1. GaAs, -4.5% uniaxial strain parallel to [111]: bond-order (force field) lowest Γ-point phonon frequency excluding acoustic modes (imaginary reported as negative) 311.7 cm⁻¹
2. rutile-type WO2: PW91 average volume per atom 11.3 Å3/atom [measured: WO2 (P21/c): volume = 11.09 Å³/atom (diffraction)]
3. Co3Ag3In2Bi2 (Pmm2): DFT (PBEsol) ΔEf 0.25 eV per atom
4. PbSi5C2Ge4 (Cm): GFN1-xTB (tight binding) lowest Γ-point phonon frequency excluding acoustic modes (imaginary reported as negative) 61.33 cm⁻¹
5. MoGe2 (Pnma): DFT (LDA) electronic DOS in a window of about ±0.4 eV centered on the Fermi energy 0.141 states/eV per atom
6. Fe2Pt3Ni3 (P-4m2): MACE-MPA-0 (machine-learned potential) average volume per atom 13.2 Å3/atom
7. WTa3Se5Te3 (P3m1): DFT (PBE) electronic DOS in a window of about ±0.4 eV centered on the Fermi energy 0.579 states/eV per atom
8. AgMnF5 (Immm): PBE+U net magnetic moment μ 0.43 Bohr magnetons per atom
9. SnSe2, two-dimensional (2D) nanosheet, both in-plane lattice constants changed by +3%: DFT (PBEsol) effective mass of electrons 0.33 m0
10. Zn2As3I (C2/c), at the lattice parameters of Hg2As3I: HSE06@PBE calculated band gap Eg 1.30 eV
11. InGaNAs (R3m): PBE+D3(BJ) ΔEf -0.07 eV per atom
12. TiMo (Cmmm), -0.8% uniaxial strain parallel to [010]: EAM (force field) (remark: doubtful: it relaxed to a cell whose proportions differ from the given one's by over 8%) average volume per atom 16.5 Å3/atom
13. zinc-blende ZrC: PET-OMAD-S (machine-learned potential) average volume per atom 16.1 Å3/atom [measured: ZrC (Fm-3m): volume = 12.98 Å³/atom (298 K, diffraction)]
14. Ga5AlN6 (P3m1), biaxially strained by -1.5% in the (0001) plane: PET-OMat-S+D3(BJ) (machine-learned potential) E_strained − E_unstrained 6.953 meV/atom, average of the two in-plane principal stresses (tension taken as positive) -6.782 GPa
15. InSe, two-dimensional (2D) nanosheet: DFT (PBEsol) CBM depth below vacuum 4.32 eV
16. La2WO6 (R-3): hybrid DFT (HSE06) calculated lowest direct bandgap 4.342 eV
17. MgZnO2 (R3m), -2.25% biaxial strain in the (10-10) plane, other dimensions held: DFT (PBEsol) effective mass of electrons 0.25 m0
18. Cd2SO (P4/mmm): r²SCAN+rVV10 calculated lowest direct bandgap 1.520 eV
19. GaB3N2P2 (Cm): r²SCAN+D3(BJ) average distance from the Ga site to the atoms in its nearest-neighbour shell 1.909 angstrom
20. Ge3Si3N8 (R-3m): DFT (PBE) calculated band gap Eg 1.71 eV
21. Ta3Mn3Sb2 (Pmm2), biaxially strained by +2.4% in the (010) plane: DFT (PBE) a 5.197 angstrom, lattice constant b 5.137 angstrom, lattice parameter c 5.165 angstrom, density 11.45 g/cc, avg. NN distance rNN 2.631 angstrom, shortest Sb nearest-neighbour distance 2.763 angstrom
22. LuGaO3 (C2/m): SevenNet-0 (machine-learned potential) G_VRH 54.46 GPa, VRH Young's modulus 143.7 GPa
23. La2ScLuO6 (Pm), +0.5% uniaxial strain parallel to [001]: DFT (PBE) calculated band gap Eg 3.73 eV
24. 2H-SiC (P63mc), +2% biaxial strain in the (0001) plane: DFT (PBEsol) strain along the (0001) plane normal -0.394 %